[DFT (PBEsol)] oP10-CrB₄: density = 4.383 g/cm³, mean distance to the nearest neighbour = 1.787 Å, lattice constant a = 4.683 Å, lattice constant b = 5.449 Å, lattice constant c = 2.828 Å, mean distance from Cr to its 12 nearest neighbours = 2.159 Å [experiment: density = 4.25 g/cm³ (theoretical density), a = 4.747, b = 5.48, c = 2.868 Å (single crystal, single-crystal X-ray diffraction, on the paper's own axes)]
[PET-MAD-S 1.6 (machine-learned potential)] tetragonal PtCuAl₄ in I422: volume = 15.3 Å³/atom
[PW91] TlBiTe₂, (112̄0)-oriented slab, thickness: approx. 11 Å (remark: doubtful): work function = 4.27 eV
[DFT (PBEsol)] trigonal TiW₃Al₂C₂ in P3m1, (112̄0) surface, film thickness 4.5 Å: work function = 3.93 eV
[DFT (PBEsol)] corundum-type In2O3 in R-3c, (0001) surface, 9.8 Å film: calculated smallest direct gap = 1.294 eV [experiment: bulk In2O3 (bixbyite, Ia-3): band gap = 2.9 eV]
[r2SCAN meta-GGA] orthorhombic ordered Mg₀.₂₅Zn₀.₇₅O in Amm2: hole mass (harmonic mean over directions) = 0.739 m_e
[PBE0@PBE] gamma-GaSe in R3m: calculated widest gap near the Fermi level = 2.179 eV, calculated gap between filled and empty levels = 2.179 eV [experiment: band gap = 2.0 eV]
[rev-vdW-DF2] monoclinic Ge₄SSeTe₂ in Pm, two-dimensional (2D) nanosheet, layer number N = 1 (remark: doubtful): hole mass (harmonic mean over directions) = 0.373 m_e
[PBE+D3(BJ)] trigonal GeSiCSn in P3m1, (112̄0) surface, film thickness 3.7 Å: ionization potential = 4.75 eV
[DFT (PBEsol)] trigonal ordered Si₀.₅Ge₀.₅ in P3̄m1, neutral vacancy on the germanium sublattice (VGe) (next to 4 Ge), -1.2% biaxial (0001) strain, 32-atom supercell, Si-rich conditions: formation energy = 1.98 eV
[DFT (PBEsol)] tetragonal LaNi₂Ge₂ in I4/mmm, (100) surface, film thickness 8.3 Å: surface energy = 1.41 J/m2
[DFT (PBEsol)] MnAu2Al in Fm-3m, (110) surface, 8.9 Å film: magnetic moment = 1.01 μB/atom
[DFT (PBE)] Cd4Mg2S3Se3 in P-3m1, neutral Mg vacancy, 36-atom cell: density of states within about 0.4 eV of the Fermi level = 0.285 states/eV per atom
[RPBE] orthorhombic TaW in Cmmm, (010) surface, film thickness 4.6 Å: density of states within about 0.2 eV of the Fermi level = 1.277 states/eV per atom
[PW91] tetragonal Mg₃ZnSe₃S in P4/mmm (remark: doubtful): density of states within about 0.4 eV of the Fermi level = 0.050 states/eV per atom
[DFT (PBEsol)] monoclinic Tl₃AsSeS₂ in Cm: volume = 26.3 Å³/atom